Computed values

AlPtMo3Nb3 (Pmm2)
functional: PET-MAD-S 1.6 (machine-learned potential)
formation energy: -0.31 eV per atom

TaS2, 2D sheet
functional: r2SCAN
density of states within about 0.2 eV of the Fermi level: 0.501 states/eV per atom

GeSi4 (R3m)
functional: SCAN
electron effective mass: 0.27 electron masses

BeTa2 (I4/mcm), cell parameters taken from Ta2Si
functional: revTPSS
density of states within about 0.2 eV of the Fermi level: 0.662 states/eV per atom

AlP (Pa-3), cell parameters taken from AlAs
functional: MACE-MPA-0 (machine-learned potential)
shear modulus (Hill average): 38.04 GPa
Young's modulus (Hill average): 91.17 GPa
elastic constant C11: 103.2 GPa
elastic constant C12: 23.96 GPa
elastic constant C44: 37.01 GPa
Poisson's ratio (Hill average): 0.198

CdS (P6_3mc), cell parameters taken from CdSe
functional: PET-MAD-S 1.6 (machine-learned potential)
remark: without LO-TO splitting
highest zone-center phonon: 245 cm⁻¹
experimental value: CdS (F-43m): highest zone-centre phonon = 246 cm⁻¹ (film, 4.1 nm, 100 K, in situ resonant Raman)

VZn2AsO7 (C2/m), C2/m chemical order, 100% hetero-pairs
functional: PBEsol
formation energy: -1.73 eV per atom

InCu2LuO4 (P-3m1)
functional: r²SCAN+D3(BJ)
elastic constant C33: 342.9 GPa
elastic constant C44: 15.50 GPa
Poisson's ratio (Hill average): 0.375
longitudinal speed of sound in a polycrystal: 5.173 km/s
transverse speed of sound in a polycrystal: 2.313 km/s
elastic Debye temperature: 322.7 K

rocksalt BaSe, pressurized to 1 GPa
functional: GW (G0W0@LDA)
computed band gap: 2.77 eV
experimental value: BaSe (Fm-3m) at ambient pressure: band gap = 3.6 eV

Na4P3Br3 (Imm2)
functional: PBE
density: 1.787 g/cm³
mean distance to the nearest neighbour: 2.586 Å
lattice constant a: 7.744 Å
lattice constant b: 8.172 Å
lattice constant c: 12.47 Å
mean distance from the Na site to its first shell of neighbours: 3.174 Å

Al3PAs2 (Imm2), +2% uniaxial strain along [100]
functional: PBE
lattice constant a: 4.081 Å
lattice constant b: 11.99 Å
lattice constant c: 5.597 Å
density: 3.174 g/cm³
mean distance to the nearest neighbour: 2.425 Å
shortest distance from As to its first shell of neighbours: 2.478 Å

ZnCdO2 (P3m1), -1.5% equibiaxial strain in (0001)
functional: PBE
volume: 14.2 Å³ per atom

Sc2CdO4 (Fd-3m)
functional: MACE-MPA-0 (machine-learned potential)
bulk modulus: 132 GPa

Ni6FeMn (P4/mmm)
functional: PET-OMat-S (machine-learned potential)
shear modulus (Hill average): 93.28 GPa
Young's modulus (Hill average): 236.8 GPa
elastic constant C11: 243.4 GPa
elastic constant C12: 132.7 GPa
elastic constant C13: 135.4 GPa
elastic constant C33: 244.0 GPa

InScN2 (R-3m), +1.6% strain along [0001], no Poisson relaxation
functional: vdW-DF2
computed smallest direct gap: 2.369 eV

In3P2As (I-4m2), +1.6% biaxial strain in the (100) plane, other dimensions held
functional: HSE06
computed band gap: 0.79 eV